According to SevenNet-l3i5 (machine-learned potential), TiCo6Pt5 (space group Cmmm) has an atomic volume of 13.4 Å3/atom.
According to r²SCAN, MgCdTe2 (space group P-3m1) has an atomic volume of 27.4 Å3/atom.
According to HSE06, Co2Rh3Al3 (space group P4/mmm) has an atomic volume of 13.1 Å3/atom.
At the GFN1-xTB (tight binding) level, C (space group R-3m) shows an atomic volume of 8.6 Å3/atom. In experiments on C (Fd-3m), the volume is 5.67 Å³/atom (323 K, diffraction).